TaCr2Mn [F-43m], +2.4% biaxial strain in the (111) plane by DFT-HSE06 => theoretical band gap 0.0 eV
tetragonal Li2MgCdP2 [P-4m2] by DFT-r2SCAN => lattice constant a 4.270 Å, lattice constant c 6.025 Å, density 3.213 g/cm³, mean distance to the nearest neighbour 2.603 Å
tetragonal TiMo3 [P4/mmm] by DFT-r2SCAN => elastic Debye temperature 385.6 K
tetragonal MgCu2GeSe4 [I-42m], -1.5% uniaxial deformation along [001] by DFT-HSE06 => volume 23 Å³/atom
Mo4Al3Pt [Fmm2] by DFT-r2SCAN => energy of formation -0.2 eV/atom
tetragonal V8Rh [I4/mmm] by DFT-HSE06 => volume 13 Å³/atom
CdHgZnTe3 [Imm2] by DFT-r2SCAN => lattice constant a 4.519 Å, lattice constant b 4.527 Å, lattice constant c 19.34 Å, density 6.387 g/cm³, mean distance to the nearest neighbour 2.752 Å
tetragonal Mg2Y6Ga3Si [I4mm], (001) in-plane biaxial strain of -1.6% by DFT-PBEsol (remark: without LO-TO splitting) => top optical phonon 243 cm-1
CsBaF3 [R3c] by PET-MAD-S 1.6 (machine-learned potential) => elastic constant C44 4.35 GPa, Poisson's ratio (Hill average) 0.406, longitudinal speed of sound in a polycrystal 2.958 km/s, transverse speed of sound in a polycrystal 1.176 km/s, elastic Debye temperature 135.9 K
trigonal CsGeO6I [P312] by mBEEF (remark: doubtful) => hole mass (harmonic mean over directions) 3.564 m_e
rhombohedral Ti2CS [R3m] by DFT (LDA) (remark: doubtful: the average over energy may be far from the value at the Fermi level itself, and can even change the other way) => density of states within about 0.2 eV of the Fermi level 0.157 states/eV per atom
pyrite-type MgSe2 [Pa-3] by DFT-PBEsol => theoretical band gap 1.6 eV
tetragonal Li2PbGeS4 [I-42m], -1.2% uniaxial deformation along [001] by DFT-r2SCAN => mean transverse strain 0.361 %
tetragonal LaZrBi [P4/nmm] by DFT-r2SCAN => energy of formation -0.7 eV/atom
CsCl-type PdAl by AM05 => volume 14 Å³/atom
GaVO4 [P2/c] by PBEsol+U => theoretical smallest direct gap 1.714 eV
orthorhombic BaAgInSn2 [Imm2] by PET-MAD-S 1.6 (machine-learned potential) => lowest optical phonon at the zone centre (negative if imaginary) 42.63 cm⁻¹
hexagonal Zr2TiC [P-6m2] by DFT-PBEsol => density of states within about 0.2 eV of the Fermi level 0.637 states/eV per atom, shear modulus (Hill average) 59.29 GPa, Young's modulus (Hill average) 153.4 GPa, elastic constant C11 249.9 GPa, elastic constant C12 92.18 GPa, elastic constant C13 62.91 GPa
tetragonal LiGaS2 [I-42d] by rSCAN => theoretical band gap 3.5 eV; vs experimental value: LiGaS2 (Pna21): band gap = 3.93 eV (300 K, optical absorption)
monoclinic Na2LiSe3 [Cm] by DFT-r2SCAN => hole mass (harmonic mean over directions) 1.171 m_e
orthorhombic K2CaH3F [Immm], (001) in-plane biaxial strain of +0.5% by DFT-HSE06 => lattice constant a 4.429 Å, lattice constant b 4.446 Å, lattice constant c 14.04 Å, density 1.685 g/cm³, mean distance to the nearest neighbour 2.365 Å, shortest distance from H to its first shell of neighbours 2.215 Å
orthorhombic MoW2 [Cmme] by DFT-r2SCAN => electron-phonon coupling constant λ 0.317, electrons' mean free path at 300 K 15.33 nm
Fe2NiGa [F-43m], on the lattice of Fe2NiSi by PBEsol+SOC => density of states within about 0.2 eV of the Fermi level 0.582 states/eV per atom, largest spin moment on one atom 2.556 μB, largest orbital moment on one atom, in size 0.052 μB
orthorhombic La2Ga2O2Se3S [Pmc2_1] by DFT-PBEsol (remark: doubtful) => hole mass (harmonic mean over directions) 0.468 m_e
BaPt3 [R-3m] by MACE-MPA-0 (machine-learned potential) => volume 25 Å³/atom
Nb3W5 [Pmm2] by BLYP => density of states within about 0.2 eV of the Fermi level 0.846 states/eV per atom
tetragonal Ga2AsP [P-4m2], superlattice period 3 + 3 by TASK => theoretical band gap 2.0 eV; vs experimental value: Ga2AsP (alloy, F-43m): band gap = 2.0 eV (300 K)
tetragonal Ti2AlSn [I-4m2] by rSCAN => theoretical band gap 0.0 eV
MgTe [R-3m], -0.5% biaxial strain in the (0001) plane by MACE-MPA-0+D3(BJ) (machine-learned potential) => lowest optical phonon at the zone centre (negative if imaginary) 64.40 cm⁻¹
orthorhombic Ga2TaAsO8 [Cmmm] by DFT (LDA) => theoretical band gap 1.0 eV
tetragonal Cd3SnS4 [I-42m], at the lattice parameters of Cd3SnSe4 by DD-RSH-CAM => theoretical band gap 2.2 eV
orthorhombic Zr4C3O [Cmmm], at the lattice parameters of Ti4C3O by DFT-r2SCAN => density of states within about 0.2 eV of the Fermi level 0.193 states/eV per atom